Calculated properties

[GGA-PBEsol] Ti2NbAlC2 in P3m1, at 9 GPa: density of states within about 0.4 eV of the Fermi energy = 0.318 states/eV per atom
[r²SCAN] tetragonal perovskite BaTiO3, +0.5% (100) biaxial strain: cell parameter along the c axis = 4.134 Å, theoretical density = 5.927 g cm⁻³, nearest-neighbor distance averaged over all atoms = 2.084 Å, shortest O nearest-neighbour distance = 1.816 Å, distance from O to its farthest first-shell neighbor = 2.003 Å, relative change in the (100) interplanar spacing = -0.359 %; vs experimental value: unstrained BaTiO3 (P4mm): a = 3.998, c = 4.035 Å (295 K, powder XRD); unstrained BaTiO3 (perovskite, P4mm): density = 6.02 g/cm³
[GFN1-xTB (tight binding)] brookite TiO2 in Pbca, -1.5% biaxial strain in the (100) plane (remark: without LO-TO splitting): top zone-centre optical mode = 773 1/cm; vs experimental value: unstrained TiO2 (rutile, P42/mnm): highest zone-centre phonon = 826 cm⁻¹ (Raman-active B2g mode)
[GGA-PBEsol] spinel MgSc2S4, initial space group I-42d (remark: without LO-TO splitting): top zone-centre optical mode = 364 1/cm
[GGA-PBE] rhombohedral ZrRuN2 in R-3m: cell volume per atom = 11 Å3/atom
[GGA-PBEsol] InFeNP in Pmm2, +3% biaxial strain in the (001) plane, other dimensions held: density of states within about 0.2 eV of the Fermi energy = 0.613 states/eV per atom, average Fermi velocity = 3.299 10⁵ m/s, E_strain = 25.94 meV/atom, average in-plane stress (tensile positive) = 8.505 GPa
[r²SCAN] monoclinic Ge4SSe2Te in Pm, -1% (001) biaxial strain: effective mass of electrons = 0.24 m0
[MACE-MPA-0 (machine-learned potential)] hexagonal LiCuH2 in P6_3/mmc: relative energy E_rel (reference: P4/mmm structure) = 117.0 meV/atom
[r²SCAN] orthorhombic RuCuAl12 in Amm2, at a pressure of 10 GPa: cell volume per atom = 14 Å3/atom
[AM05] orthorhombic ScNbO4 in Cmmm, [100], [001] shear strain component = +1.2%: effective mass of electrons = 0.82 m0
[HSE06@PBE] MoSSe, freestanding sheet, both in-plane lattice constants changed by +2.4%: valence band maximum below the vacuum level = 5.7 eV
[GGA-PBE] hexagonal Pt2Ge in P6_3/mmc: theoretical density = 16.07 g cm⁻³, nearest-neighbor distance averaged over all atoms = 2.590 Å, unit cell dimension a = 4.226 Å, cell parameter along the c axis = 6.183 Å, average distance from the Pt site to the atoms in its nearest-neighbour shell = 2.867 Å